Q: What does r²SCAN-L give for HfCuGa2 [Cmcm, No. 63] (P = 8 GPa)?
A: The density of states within about 0.2 eV of the Fermi level is 0.434 states/eV per atom.

Q: What does HSE06 hybrid DFT give for Ba2AlNbO6 [Fm-3m, No. 225]?
A: The computed smallest direct gap is 4.621 eV, the shear modulus (Hill average) is 104.3 GPa, the Young's modulus (Hill average) is 261.4 GPa, the elastic constant C11 is 267.3 GPa, the elastic constant C12 is 130.9 GPa and the elastic constant C44 is 138.7 GPa.

Task: estimate the PBEsol+DMFT result for FeMnNi3 [Cmcm, No. 63].
Answer: largest lasting moment of a d shell in the paramagnet 3.534 μB and largest instantaneous moment of a d shell 3.693 μB

Q: What does MS0 give for Mg6Rh2Pt [P-3m1, No. 164] (under biaxial strain of +2% in the (0001) plane)?
A: The reflectance at 589 nm is 54.44 %, the refractive index at 589 nm is 2.280, the extinction coefficient at 589 nm is 3.043, the refractive index at 193 nm is 0.918 and the extinction coefficient at 193 nm is 1.586.

Q: What does PBEsol+SOC give for Ti2NiAl3 [R-3m, No. 166] (keeping the Hf2NiAl3 lattice)?
A: The density of states within about 0.2 eV of the Fermi level is 1.059 states/eV per atom, the largest spin moment on one atom is 0.411 μB and the largest orbital moment on one atom, in size is 0.006 μB.

Q: What does PET-OMat-S (machine-learned potential) give for Mg2Hg3ZnS6 [P3m1, No. 156]?
A: The formation energy is -0.65 eV per atom.

Q: What does r2SCAN meta-GGA give for CaRuPb2O6 [R-3, No. 148] (R-3 atomic arrangement with 57% mixed pairs)?
A: The density of states within about 0.4 eV of the Fermi level is 0.218 states/eV per atom, the spin polarisation near the Fermi level is 78.14 % and the largest spin moment on one atom is 1.341 μB.

Q: What does DFT (PBEsol) give for CdSbSe2Cl [C2/m, No. 12]?
A: The computed band gap is 1.08 eV.

Q: What does r2SCAN meta-GGA give for YPt3Ge [P4mm, No. 99]?
A: The computed band gap is 0.00 eV.

Task: estimate the r²SCAN+D4 result for MgCu5S5Se [P3m1, No. 156] (under biaxial strain of +1.5% in the (0001) plane).
Answer: computed band gap 0.00 eV

Task: estimate the r2SCAN meta-GGA result for Cu3Ge [P63/mmc, No. 194].
Answer: formation energy 0.01 eV per atom

Q: What does SOGGA give for TiSn3S2Se4Te2 [P3m1, No. 156]?
A: The density of states within about 0.4 eV of the Fermi level is 0.482 states/eV per atom.

Q: What does HSE06 hybrid DFT give for Sc2IrCu [Fm-3m, No. 225]?
A: The volume is 16.8 Å³ per atom.

Task: estimate the v2-sregTM result for Rb2UBr6 [Fm-3m, No. 225] (remark: doubtful).
Answer: density of states within about 0.2 eV of the Fermi level 1.026 states/eV per atom and spin polarisation near the Fermi level 100 %

Q: What does r²SCAN+rVV10 give for 1T-HfSe2 [P-3m1] (+1.5% uniaxial strain along [1-100]) (remark: doubtful)?
A: The electron effective mass is 0.48 electron masses.

Task: estimate the r²SCAN+rVV10 result for Li2Si3O7 [Pbcm, No. 57] (uniaxially strained by +1.6% along [100], zero transverse strain).
Answer: computed band gap 5.87 eV

Q: What does DFT (PBEsol) give for Y2NiAl4Ge2 [I4/mmm, No. 139]?
A: The formation energy is -0.68 eV per atom.

Task: estimate the r2SCAN meta-GGA result for Co4CuSe8 [F-43m, No. 216] (under biaxial strain of -0.5% in the (111) plane).
Answer: volume 18.5 Å³ per atom

Experimentally, MoS2 (R3m) has a volume of 17.73 Å³/atom (diffraction).
Q: What does r²SCAN+D3(BJ) give for MoS2 [P-6m2, No. 187]?
A: The volume is 18.4 Å³ per atom.

Task: estimate the DFT (PBEsol) result for ordered Mg6ZnIn1.5Ga0.5 [P-6, No. 174].
Answer: volume 20.8 Å³ per atom

Q: What does r²SCAN+rVV10 give for MgY3Ga2 [P4/mmm, No. 123]?
A: The density of states within about 0.2 eV of the Fermi level is 0.534 states/eV per atom.

Q: What does r2SCAN meta-GGA give for Y5Cu4Ga [P4/mmm]?
A: The volume is 21.2 Å³ per atom.

Task: estimate the DFT (PBEsol) result for Au8Cd3 [C2/m, No. 12].
Answer: density of states within about 0.4 eV of the Fermi level 0.283 states/eV per atom

Task: estimate the DFT-LDA result for ZnTiN2 [I41/amd, No. 141].
Answer: density of states within about 0.2 eV of the Fermi level 0.083 states/eV per atom

Task: estimate the rev-vdW-DF2 result for TaReTe4 [Pmmn, No. 59].
Answer: electron effective mass 0.94 electron masses

Q: What does BEEF-vdW give for Ca2Au2Cu3 [C2/m, No. 12]?
A: The density of states within about 0.2 eV of the Fermi level is 0.304 states/eV per atom.

Task: estimate the optB88-vdW result for AuCuSb [F-43m].
Answer: lowest optical phonon at the zone centre (negative if imaginary) 92.63 cm⁻¹

In the lab, NbO2 (I41/a) shows a formation enthalpy of -796.2 kJ/mol (298 K).
Task: estimate the DFT (PBEsol) result for NbO2 [C2/m, No. 12].
Answer: formation energy -2.58 eV per atom

Q: What does r2SCAN meta-GGA give for ordered Al0.75In0.25PS3Se [P1, No. 1] (keeping the Al3GaP4S12Se4 lattice)?
A: The mean distance to the nearest neighbour is 2.118 Å and the mean distance from the In site to its 4 nearest neighbours is 2.506 Å.

Task: estimate the PET-OMat-S (machine-learned potential) result for L12 PtNi3 (strained +2.4% in shear between [110] and [001]).
Answer: energy relative to the unstrained cell 2.561 meV/atom and shear stress 2.821 GPa

Task: estimate the r²SCAN+rVV10 result for ordered Zr0.5Ti0.5PdSi [R3m, No. 160].
Answer: volume 17.6 Å³ per atom

Task: estimate the PET-OMat-S (machine-learned potential) result for Ag2Cu2TiS4 [I-42m, No. 121].
Answer: formation energy -0.57 eV per atom